Simulation summary

At the r2SCANh level, Zn6Cu12PbGe5S24 in P1, no. 1 shows a crystal density of 4.56 g/cm3 and a formation energy with respect to competing phases of 38 meV atom⁻¹.

At the r2SCAN level, Pd3PtSb4 in P63/mmc shows a shear modulus G of 33 GPa and an E of 91 GPa.

At the HSE06 level, the barium tin arsenide BaSnAs2 in I-42d, no. 122 shows a calculated energy band gap of 0.9 eV.

According to RPBE, the yttrium tin telluride Y5SnTe4 in I4/m, no. 87 has a DFT-RPBE adsorption energy E_ads of N of -0.13 eV.

At the r2SCAN+rVV10 level, a (061) slab of Pd-Pb-Bi compound Pd3Pb3Bi4 in Cmcm, no. 63 shows a work function φ of 4.1 eV.

According to r2SCAN, LiCo2O4 in P2/m has an E_form of -1.5 eV/atom.

According to r2SCANh, weberite-type TaLa3O7 in Cmcm, no. 63 has an E_form of -3.7 eV/atom.

According to HSE06 with spin-orbit coupling where it matters, at 300 K, Si3P2S3 in Fm-3m, no. 225 (carriers: electrons) has a HSE06 electron DOS mass of 1.53 mₑ.

According to LDA, Cu2Te in P-3m1 has a crystal density of 8.07 g/cm3, a formation energy with respect to competing phases of 35 meV atom⁻¹ and a density of states at the Fermi level of 0.27 per eV per atom. When Cu2Te (hexagonal, P6/mmm) is measured, the density is 7.27 g/cm³.

According to r2SCAN, the terbium magnesium sulfide Tb2MgS4 in Fd-3m, no. 227 has a shear modulus G of 27 GPa and an E of 70 GPa.

According to r2SCAN+rVV10, the yttrium scandium selenide YSc3Se6 in R3, no. 146 has an E_form of -2.0 eV/atom.

At the r2SCAN+rVV10 level, beta-silver(I) telluride shows a bulk modulus K of 60 GPa. In experiments on Ag2Te (P21/c), the bulk modulus is 66.48 GPa (monoclinic beta-Ag2Te, powder, 300 K, high-pressure XRD).

At the r2SCAN+U level, the nickel aluminum titanium oxide Ni4Al2Ti9O25 in P21, no. 4 shows a shear modulus G of 78 GPa and an E of 206 GPa.

At the r2SCAN+rVV10 level, FeK8Sb7S16 in C2, no. 5 (remark: the magnetic order is undecided) shows a maximum local magnetic moment of 3.62 μB, a J_s of 0.06 T and an energy by which FM order is favored over the best competing order of 0.0 meV per magnetic atom.

According to r2SCAN, the lithium silver telluride Li2Ag9Te2 in P-4m2, no. 115 has a crystal density of 7.63 g/cm3, a cohesive energy (E_coh) of 2.80 eV/atom and a density of states at the Fermi level of 0.275 per eV per atom.

At the r2SCAN+rVV10 level, BaLa5Sb2Te4 in P4/mmm shows a bulk modulus K of 54 GPa.

At the r2SCAN level, BaSi4O9 in Ama2, no. 40 shows a crystal density of 3.15 g/cm3, a formation energy with respect to competing phases of 20 meV atom⁻¹ and a cohesive energy (E_coh) of 6.37 eV/atom.

According to r2SCAN+rVV10, ordered In0.5Ga0.5I2 in Pnna, no. 52 has a volume of 40 Å³ per atom.

According to r2SCAN+rVV10, the magnesium aluminum selenide MgAl2Se4 in Pc, no. 7 has a self-trapping energy for holes of 0.25 eV and a hole polaron level depth (ε_pol − E_VBM) of 1.03 eV.

At the r2SCAN+rVV10 level, the niobium selenide Nb2Se in P4/ncc, no. 130 shows an E_form of -0.6 eV/atom.

According to r2SCAN, Ag3HgRu4O12 in R3 has a crystal density of 7.25 g/cm3, a formation energy with respect to competing phases of 42 meV atom⁻¹, a cohesive energy (E_coh) of 4.20 eV/atom and a density of states at the Fermi level of 0.34 per eV per atom.

According to PBEsol, Zr2Si3 in Pmmn has a total magnetic moment per atom of 0.0 Bohr magnetons per atom.

At the r2SCAN level, Zr6SiSb2 in Immm, no. 71 shows a bulk modulus K of 114 GPa.

According to RPA, on RPBE's structures, CuGeAsTe(0001) in R3m, no. 160 (remark: relaxed again to a volume 9% larger than its try's) has a ΔE_ads of CO at the RPA level of -0.51 eV.